At the SevenNet-l3i5 (machine-learned potential) level, cubic perovskite barium zirconate shows a cell volume per atom of 15.4 Å3/atom. In the lab, BaZrO3 (Pm-3m) shows a volume of 14.73 Å³/atom (diffraction).
At the CAM-B3LYP level, orthorhombic Hg1 S1 Se4 Zn4 (F222, No. 22) shows a strong-absorption edge at α = 10 × 10⁴ cm⁻¹ of 4.987 eV, a power reflection coefficient at 589 nm of 14.12 %, an index of refraction at 589 nm of 2.204, an extinction coefficient k at 589 nm of 0.000, an index of refraction at 193 nm of 2.722 and an extinction coefficient k at 193 nm of 0.474.
According to r2SCAN+SOC, D019 MoIr₃ has a near-Fermi-level density of states (DOS, window half-width ≈ 0.2 eV) of 0.586 states/eV per atom.
According to r²SCAN, the cubic Al1 Co1 Ir1 Mg1(110) surface (F4̄3m, No. 216) (8.4 Å thick layer) has a net magnetization of 0.35 Bohr magnetons per atom.
According to DFT-LDA, orthorhombic Al3 As2 Ga1 Sb2 (Amm2, No. 38) (remark: doubtful: it includes the strain energy of another functional's geometry) has an E_mix (ref. Al₂SbAs and Ga₂SbAs, both Cmmm) of 5.580 meV atom⁻¹.
According to r²SCAN, the neutral point defect Va_N (site 4 of 8) in monoclinic Al6 Ga1 N8 Sc1 (Pm, No. 6) (32-atom supercell) has an average outward displacement of the defect's nearest neighbors of -0.058 angstrom and a maximum change in position of a host atom of 0.141 angstrom.
According to r2SCAN+D3(BJ)-ATM, triclinic N4 Zn1 Zr8 (P1̄, No. 2) has a near-Fermi-level density of states (DOS, window half-width ≈ 0.4 eV) of 0.543 states/eV per atom.
According to rev-vdW-DF2, monoclinic S4 Se2 Sn3 (C2/m, No. 12) has an E_f of -0.45 eV atom⁻¹.
At the r2SCAN+SOC level, Ce substituting for La (site 2 of 2) in CaLa2ZrO6 (R3) (1 in 6) shows a net spin magnetic moment per cell of 0.988 Bohr magnetons, a maximum local spin moment of 0.958 Bohr magnetons and a highest atom-resolved orbital moment mL in absolute value of 0.173 Bohr magnetons.
According to GGA-PBEsol, the cubic Fe1 Ir1 Rh1 Sc1(110) surface (F4̄3m, No. 216) (4.4 Å thick layer) has a surface energy of 1.73 J m⁻².
At the r²SCAN level, the (110) surface of Y2V2O7 (C2/m) (5.3 Å film) shows an E_vac − E_CBM of 3.45 eV.
At the HSE level, a (111)-oriented film of Ru3 V1 (thickness ≈ 9 Å, Ir substituted for the outermost Ru) shows a calculated bandgap of 0.00 eV.
According to r2SCAN+rVV10, Pb substituting for Ca (6-fold site) in Ca5Ir3O12 (P-62m) (1 in 10) has a near-Fermi-level density of states (DOS, window half-width ≈ 0.4 eV) of 0.469 states/eV per atom.
According to DFT-LDA, the point defect Pt_Mg in magnesium aluminate spinel (Fd3̄m, No. 227) (site fraction 1/8) has a net spin magnetic moment per cell of 2 Bohr magnetons and a maximum local spin moment of 1.242 Bohr magnetons.
At the r²SCAN level, the neutral point defect Ti_Nb in trigonal N6 Nb1 Ti3 Zr2 (P3m1, No. 156) (48-atom supercell) shows an average outward displacement of the defect's nearest neighbors of -0.058 angstrom.
According to HSEsol, triclinic B3 C1 Sc4 Ta2 (P1, No. 1) has a near-Fermi-level density of states (DOS, window half-width ≈ 0.4 eV) of 0.444 states/eV per atom and an E_mix (ref. Sc₂TaC₂ and Sc₂TaB₂, both C2/c) of -2.556 meV atom⁻¹.
At the r²SCAN level, Ca substituting for Sr in SrAgP (P63/mmc) (1 in 18) shows a substitution energy E_sub of 0.21 eV.
According to HSE, the monoclinic Bi1 Lu1 O4(001) surface (P2/c, No. 13) (10.8 Å thick layer) has a calculated smallest direct gap of 2.583 eV.
At the r2SCAN+SOC level, Sc5AsTe5 (C2/m) shows a calculated bandgap of 0.00 eV.
According to r²SCAN, Ge substituting for Bi in MgAgBi (P4/nmm) (1 in 8) has a near-Fermi-level density of states (DOS, window half-width ≈ 0.4 eV) of 0.207 states/eV per atom.
According to DFT-LDA, the (100) surface of Cd2SeTe (Pmn21) (8.9 Å film) has a calculated smallest direct gap of 1.224 eV.
At the rMS-RPBEl level, the tetragonal B1 Ir1 N1 Sr1(100) surface (P4/nmm, No. 129) (9.4 Å thick layer) (remark: doubtful: it includes the strain energy of another functional's geometry) shows a surface energy of 1.49 J m⁻².
At the r²SCAN level, orthorhombic Al6 Cr1 Fe4 (Immm, No. 71) shows a near-Fermi-level density of states (DOS, window half-width ≈ 0.4 eV) of 0.632 states/eV per atom, a DOS spin polarization near EF of -41.54 % and a maximum local spin moment of 3.025 Bohr magnetons.
At the BLYP level, a neutral Hg-on-Cd antisite in CdHgSSe (Pmn21) (32-atom cell, from the pure elements) (remark: doubtful: it includes the strain energy of another functional's geometry) shows a defect formation energy of 0.69 eV.
According to PBEsol+DMFT, tetragonal Co8 Si1 (I4/mmm, No. 139) has a largest screened d-shell local moment in the paramagnetic phase of 0.675 Bohr magnetons, a max. instantaneous d moment of 1.575 Bohr magnetons and a quasiparticle mass renormalization of 2.118.
According to r²SCAN, the point defect Ni_V (site 1 of 4) in rhombohedral N4 Ti1 V2 Zr1 (R3m, No. 160) (25% Ni doping) (remark: doubtful: the cells may be in different spin or electronic states, so their differences needn't come from the stated change) has a near-Fermi-level density of states (DOS, window half-width ≈ 0.4 eV) of 0.552 states/eV per atom and a net spin magnetic moment per cell of 5.405 Bohr magnetons.
At the HISS level, tetragonal Co1 Ir1 Nb2 Pb2 (P4̄m2, No. 115) shows a speed of sound (shear waves, polycrystal) of 2.397 km/s and a Debye temperature derived from elastic moduli of 299.9 K.
At the BLYP+D3(BJ) level, monoclinic ordered GaSe₀.₃₇₅S₀.₆₂₅ (Cm, No. 8) (remark: doubtful: it includes the strain energy of another functional's geometry) shows an E_f of -0.74 eV atom⁻¹.
At the r²SCAN level, the neutral point defect Geᵢ in orthorhombic Ge2 Sc7 Te2 (Imm2, No. 44) (33-atom supercell) shows a maximum change in position of a host atom of 0.562 angstrom.
At the r²SCAN level, the neutral point defect Ga_Y (next to 3 Ga and 4 Pt) in triclinic Ga3 Pt1 Y4 (P1, No. 1) (pure-element reservoirs, 32-atom supercell) shows a defect formation energy of 1.88 eV.
According to HSE, the tetragonal Te1 Y5(110) surface (P4/mmm, No. 123) (10.7 Å thick layer) has a near-Fermi-level density of states (DOS, window half-width ≈ 0.2 eV) of 1.100 states/eV per atom.
At the GGA-PBEsol level, VFePtPd (I-4m2) (remark: doubtful) shows an E_f of -0.28 eV atom⁻¹.